Calculated properties

According to G0W0@r²SCAN, before the exciton, monoclinic aluminum orthoniobate has a calculated G0W0 band gap without excitonic effects of 6.06 eV.

At the r²SCAN+rVV10 level, rock-salt yttrium(III) phosphide (Fm-3m) shows a cell volume per atom of 22.8 Å³/atom. Measurements on YP (Fm-3m) find a volume of 22.69 Å³/atom (diffraction).

According to DFT (r2SCAN), Al1 Ba3 O5(0 1 0) surface (Pnma) has an E_surf of 0.59 J/m^2.

According to r²SCAN+rVV10, Ga15 Ir1 Se40 (P1) has a ΔEf of -0.43 eV per atom.

According to DD-RSH-CAM, Ba1 O16 Sm2 W4 (C2/c) (remark: 4f levels left out) has a calculated Eg (DD-RSH-CAM) of 7.09 eV.

At the DD-RSH-CAM with spin-orbit coupling level, AgMg2InTe4 (I-42m) shows a calculated difference between the lowest direct and fundamental band gaps (E_dir − Eg) in DD-RSH-CAM of 0.00 eV.

According to DFT (r2SCAN), Cd1 Os1 Sc2(1 1 0) surface (Fm-3m) has an E_surf of 1.54 J/m^2.

At the r²SCAN+rVV10 level, Hf1 O1 Zr2 (Pnna) shows a shear modulus of 80 GPa and a Young's modulus E of 202 GPa.